Calculated properties

Within G0W0 with the Wannier-Mott model (from r2SCAN), Sr2LuIn3O8 [Pmn2_1, #31] (remark: with the binding by the Wannier-Mott model) is found to have a theoretical optical bandgap at the G0W0/BSE level of 4.15 eV. K4Zr3Se14 [C2/c, #15] was studied in r2SCAN+rVV10, where its net spin moment equals 0.00 μ_B/atom. ZnGa2SiP4 [Pmc2_1, #26] was studied in r2SCAN+rVV10, where its crystal density equals 3.81 g/cm^3 and its atomization energy per atom equals 3.79 eV per atom. Within r2SCAN+rVV10, PbBi2Nb2S4 [R-3m] is found to have a heat of formation of -0.86 eV per atom. Tl2TeS2 [Imm2, #44] was studied in r2SCAN+rVV10, where its average volume per atom equals 28.0 Å³/atom. Within PBEsol, Y2NiTe6 [Amm2, #38] is found to have a crystal density of 6.97 g/cm^3 and a D(E_F) of 0.38 per eV per atom. Within r2SCAN+rVV10, Sr3Sn2GeTe6 [Pm, #6] is found to have a crystal density of 5.29 g/cm^3, an energy above the lowest-energy combination of other phases of 45 meV per atom and an atomization energy per atom of 3.74 eV per atom. VAlB4 [P6/mmm, #191] was studied in r2SCAN, where its heat of formation equals -0.38 eV per atom. Within PBEsol, ThCo [Cmcm, #63] is found to have a crystal density of 12.26 g/cm^3 and a D(E_F) of 0.64 per eV per atom. K2PtBi2 [Cmcm] was studied in r2SCAN+rVV10, where its spectral bandwidth of optical hyperbolicity equals 0.09 eV, its chroma √(a*² + b*²) equals 7, its lightness in CIE L*a*b* colour space equals 57, its a* (redness/greenness) equals -1, its b* component in CIE L*a*b* color space equals -7 and its lowest plasma energy E_p over electric-field directions equals 2.91 eV. Sc16O21 [P-1, #2] was studied in r2SCAN, where its heat of formation equals -3.55 eV per atom. Within r2SCAN+rVV10, In2ZrBr6 [I4/m] is found to have a net spin moment of 0.00 μ_B/atom. Within r2SCAN+rVV10, LaIr2Si2 [I4/mmm] is found to have a heat of formation of -1.12 eV per atom. Within r2SCAN+rVV10, CdSiP2 [I-42d, #122] is found to have a theoretical Kane energy E_P of the lowest direct interband transition of 0.00 eV. Within HSE06, Ca5Sb3H [Pnma, #62] is found to have a theoretical VBM–CBM gap of 1.73 eV. Within HSE06, Li2LuSbS4 [R-3m, #166] is found to have a heat of formation of -1.34 eV per atom. Pd5HgIn4 [P4/mmm, #123] was studied in r2SCAN, for the best-conducting or the mean polarisation, where its lowest plasmon resonance energy (max-conductivity or avg. polarization) equals 11.33 eV. Li2WO4·H2O [P2_1, #4] was studied in PBEsol, where its heat of formation equals -1.92 eV per atom. Within r2SCAN, KAg4GaSe4 [P-42m, #111] is found to have a net spin moment of 0.00 μ_B/atom. Within r2SCAN, ScZr3TiSi3 [P-31m, #162] is found to have a crystal density of 5.10 g/cm^3, an energy above the lowest-energy combination of other phases of 25 meV per atom, an atomization energy per atom of 5.83 eV per atom and a D(E_F) of 0.41 per eV per atom. Mg3ZrN [P3m1, #156] was studied in anisotropic Eliashberg theory in r2SCAN, where its anisotropic Eliashberg T_c (r2SCAN) equals 0.0 K. NbFeAs [F-43m, #216] (temperature: 300) was studied in Boltzmann equation in PET-OMat, on a structure that the potential relaxed and DFT didn't, where its MLIP-BTE fraction of phonon thermal conductivity arising from intermode tunneling at 300 K equals 0.0 %, its MLIP-BTE ratio of four-phonon to total scattering for heat-conducting modes at T = 300 K equals 5 % and its MLIP-BTE mean free path Λ_50 at 50% thermal conductivity accumulation at 300 K equals 45.6 nm. Within r2SCAN+rVV10, NaIn2Te4 [I422, #97] is found to have a net spin moment of 0.00 μ_B/atom. Within r2SCAN, for the best-conducting or the mean polarisation, Ti2VAu [P42/mmc] (wavelength: 633, thickness: 10) is found to have a lowest plasmon resonance energy (max-conductivity or avg. polarization) of 14.45 eV. Within r2SCAN+rVV10, Sr3Sb2O3Te3 [R3m, #160] is found to have an average volume per atom of 26.3 Å³/atom. Within r2SCAN, C14 Laves phase ScTc2 is found to have a theoretical VBM–CBM gap of 0.00 eV. As measured, it has a band gap of 0 eV (a metal, no gap). Within r2SCAN, Li3PdHF2 [R3m, #160] is found to have an electron-phonon resistivity at 300 K of 39.5 μΩ cm. Li2CuFeF6 [P1] was studied in r2SCAN+U, where its heat of formation equals -2.57 eV per atom. BaTaNbO6 [P-1, #2] was studied in DD-r2SCANH with spin-orbit coupling, where its theoretical VBM–CBM gap equals 4.90 eV. Yb2NiAg2Zn4 [Cm, #8] (U: 5, valence: 2) was studied in r2SCAN+U, with Yb²⁺ and U = 5 eV, where its energy position of the topmost occupied 4f state from r²SCAN+U equals -1.2 eV. Within PET-MAD, anharmonic (SCPH), on a structure that the potential relaxed and DFT didn't, K2HgCdSb2 [P-4m2] (temperature: 600) is found to have a lowest static phonon frequency in the supercell at 600 K (SCPH, machine-learned potential) of 16 cm⁻¹, a lowest static phonon frequency among unit-cell-doubling modes at 600 K from SCPH using a machine-learning interatomic potential of 16 cm⁻¹, a lowest static optical phonon frequency at Γ (SCPH, ML potential, 600 K) of 39 cm⁻¹, a static frequency of the lowest Γ-point optical phonon, if polar, at 600 K from SCPH with a machine-learned potential of 39 cm⁻¹, a SCPH anharmonicity parameter σ at T = 600 K with quantum nuclear motion, using a machine-learning interatomic potential of 0.51 and a V(600 K) from SCPH with an ML potential of 34.05 Å³/atom. Hg6(PF6)Te4F3 [I4/m] was studied in an independent-particle absorption spectrum (r2SCAN, shifted to HSE06's gap), where its Δn at 589 nm equals 0.077, its refractive index n (λ = 589 nm) equals 2.43 and its theoretical blueshift of the optical absorption onset from the electronic band gap equals 0.20 eV.